Calculated properties

Crystal, Space group, Case, Theory, Remark, Result, lab value
LuAl2GaN4, #65, -, PBEsol, -, min. optical phonon freq. at Γ (imag. as negative) 128.7 cm^-1, -
LaScO3, #13, on the lattice of LaLuO3, r2SCAN, doubtful, orientationally averaged effective hole mass (harmonic average) 1.515 m₀, -
body-centered cubic Ar, -, -, GLLB-SC, -, calculated energy band gap 15.35 eV, Ar (solid): band gap = 14.2 eV (ionization to conduction band bottom)
calcite-type FeBO3, #167, +2% uniaxial strain along [0001], r2SCAN, -, a 4.606 Å; lattice constant c 14.74 Å; density ρ 4.220 g/cc; mean distance to the closest neighbouring atom 1.510 Å; min. Fe–1NN distance 2.032 Å; maximum first-shell bond length around iron 2.032 Å, "unstrained FeBO3 (calcite structure, R-3c): a = 4.626, c = 14.496 Å; unstrained FeBO3 (trigonal, R-3c): density = 4.28 g/cm³ (298 K, X-ray density)"
PtGe, P63/mmc, -, PBEsol, -, average volume per atom 16.9 A^3/atom, PtGe (Pnma): volume = 16.08 Å³/atom (diffraction)
Mg2Pt9Ru, #123, -, vdW-DF2, -, D(E) averaged from about 0.4 eV below to about 0.4 eV above EF 0.974 states/eV per atom, -
Sc5MnPd4, P4/mmm, -, PBEsol, -, bulk modulus K 117 GPa, -
Pt2CoAl4, #123, -, LDA, -, D(E) averaged from about 0.2 eV below to about 0.2 eV above EF 0.550 states/eV per atom; spin polarization near EF -16.76 %; max. atomic spin moment ms 0.575 μ_B, -